DFT results

We ran PBE on PbZrO₃ in Amm2 and found that its lattice constant a is 4.153 Å, its lattice constant b is 5.914 Å, its lattice constant c is 6.067 Å, its density is 7.720 g/cm³, its mean distance to the nearest neighbour is 2.104 Å and its shortest distance from Pb to its first shell of neighbours is 2.366 Å. Measurements on PbZrO3 (Amm2) find a = 4.134, b = 5.89, c = 5.897 Å (diffraction, on the paper's own axes). Measurements on PbZrO3 (Pbam) find a density of 8.3 g/cm³.

When PbNb₂O₆ in R3 (ε_biax = -0.5% in the (0001) plane) is calculated with r2SCAN, the volume is 13.8 Å³ per atom. Experiment gives unstrained PbNb2O6 (R3m) a volume of 13.62 Å³/atom (diffraction).

When InGaAl₂N₄ in P-42m (ε_biax = +1% in the (001) plane) is calculated with PBE0, the computed smallest direct gap is 3.805 eV.

We ran PET-OMAD-S (machine-learned potential) on zinc-blende InP and found that its bulk modulus is 63 GPa. Experiment gives it a bulk modulus of 72.47 GPa.

When Hf₂WN₃ in Immm (at 12 gigapascals) is calculated with r2SCAN, the volume is 10.7 Å³ per atom.

When Ni2Ge in P63/mmc (+1% biaxial strain in the (0001) plane) is calculated with PET-MAD-S 1.6 (machine-learned potential), the energy relative to the unstrained cell is 3.050 meV/atom and the mean in-plane stress, positive in tension is 4.187 GPa.

We ran SevenNet-l3i5 (machine-learned potential) on Cu₄ScGa₃O₈ in P-3m1 and found that its formation energy is -1.58 eV per atom.

We ran r2SCAN on YInAlN3 in C2/m and found that its mean electron effective mass is 0.20 electron masses.

When TiNb₅N₆ in R32 is calculated with PBEsol, the density of states within about 0.4 eV of the Fermi level is 0.296 states/eV per atom.

When MnFe₃B₄ in Pm (+2% (001) biaxial strain, out-of-plane dimension fixed) is calculated with LDA, the computed band gap is 0.00 eV.

When Li2MnV3O8 in R3m (at 4 GPa) is calculated with PW91, the hole mass (harmonic mean over directions) is 2.178 m_e and the largest spin moment on one atom is 4.212 μB.

When SrMgTe₂ in P4/mmm is calculated with PBEsol, the shear modulus (Hill average) is 23.50 GPa, the Young's modulus (Hill average) is 58.98 GPa, the elastic constant C11 is 71.01 GPa, the elastic constant C12 is 34.01 GPa, the elastic constant C13 is 15.36 GPa and the elastic constant C33 is 89.88 GPa.

We ran PET-OMat-S (machine-learned potential) on a 2D form of ZrSnSe₄ (biaxially strained in plane by -2.4%) and found that its energy relative to the unstrained cell is 10.96 meV/atom and its mean in-plane stress, positive in tension is -1.803 N/m.

When In8SnSiO16 in P-1 (at 6 GPa) is calculated with TPSS, the computed smallest direct gap is 1.384 eV.

We ran PBEsol on OsSi in Pm-3m ([110], [001] shear strain component = +3%) and found that its mean distance to the nearest neighbour is 2.509 Å, its shortest distance from Si to its first shell of neighbours is 2.509 Å and its longest distance from Si to its first shell of neighbours is 2.581 Å.

When Sc₂InN₃ in Immm (uniaxial [010] strain of -3%, laterally clamped) is calculated with PBE, the uniaxial stress, positive in tension is -11.11 GPa.